Computed values

crystal; space group; system; functional; remark; result; experiment
Sc2S2Se; P-3m1; -; PET-OMat-S+D3(BJ) (machine-learned potential); -; lowest optical phonon at the zone centre (negative if imaginary) -29.54 cm⁻¹; -
ordered NbAs0.25P0.75; C2; +1.5% biaxial strain in (001), no Poisson relaxation; GGA-PBE; doubtful; density of states within about 0.2 eV of the Fermi level 0.137 states/eV per atom; -
Fe2Pt3Ni3; P4mm; +2% biaxial strain in the (001) plane; PET-OMat-S (machine-learned potential); -; "energy relative to the unstrained cell 7.008 meV/atom; mean in-plane stress, positive in tension 3.999 GPa"; -
ordered Ge0.6Si0.4; R3m; -; LDA; -; hole mass (harmonic mean over directions) 0.072 m_e; -
Ta2Cl; C2/m; -; PW91; -; "density of states within about 0.2 eV of the Fermi level 0.663 states/eV per atom; mean Fermi velocity 4.125 10⁵ m/s"; -
TiZr2Ge; R-3m; -; GGA-PBE; not the ground state; "density of states within about 0.4 eV of the Fermi level 1.124 states/eV per atom; largest spin moment on one atom 0.917 μB"; -
Zr3C2; P6_3/mmc; P = 4 GPa; LDA; -; volume 14.7 Å³/atom; -
ordered Al0.5Ga0.5P; P-4m2; -; GFN1-xTB (tight binding); -; bulk modulus 70 GPa; -
ordered Al0.25Ga0.75P; P-43m; -; r²SCAN; -; hole mass (harmonic mean over directions) 0.261 m_e; -
LiP2VSe6; C2; -; rev-vdW-DF2; -; magnetic moment 0.20 μB/atom; -
cubic vanadium carbide; -; -; SevenNet-l3i5 (machine-learned potential); -; "longitudinal speed of sound in a polycrystal 9.353 km/s; transverse speed of sound in a polycrystal 5.104 km/s; elastic Debye temperature 814.5 K"; -
In3GaP4; Cm; +1% uniaxial strain along [001]; r²SCAN; -; "lattice constant a 15.20 Å; lattice constant b 4.070 Å; lattice constant c 7.150 Å; density 4.574 g/cm³; mean distance to the nearest neighbour 2.466 Å; shortest distance from In to its first shell of neighbours 2.518 Å"; -
half-Heusler titanium nickel tin; -; -; GGA-PBE; -; volume 17.6 Å³/atom; volume 17.44 Å³/atom (diffraction)
rhombohedral perovskite potassium niobate; -; -; GGA-PBEsol; -; electron effective mass 0.65 m_e; -
Hf2TiS6; P-3m1; -; r²SCAN+D3(BJ); -; computed band gap 0.66 eV; -
Cu6InBi; Pmm2; +3.6% biaxial strain in (001), no Poisson relaxation; GGA-PBE; -; "mean distance to the nearest neighbour 2.651 Å; shortest distance from In to its first shell of neighbours 2.867 Å; longest distance from In to its first shell of neighbours 3.018 Å"; -